When AgC6F5 (Cmcm, #63) is calculated with rev-vdW-DF2, the cell volume per atom is 13 Å³/atom. Experiment gives AgC6F5 (Cmcm) a volume of 13.15 Å³/atom (173 K, diffraction).

When CuV6TeSe (P-6, #174) is calculated with SevenNet-l3i5 (machine-learned potential) (remark: doubtful: it relaxed to a cell whose proportions differ from the given one's by over 8%), the compression modulus is 153 GPa.

When PtPd5 (P-62m) (on the lattice of PtAg5) is calculated with BEEF-vdW, the electronic DOS in a window of about ±0.2 eV centered on the Fermi energy is 2.971 states/eV per atom.

We ran PET-MAD-S 1.6 (machine-learned potential) on HfGa2MgN4 (P2/m, #10) and found that its ΔEf is -0.9 eV per atom.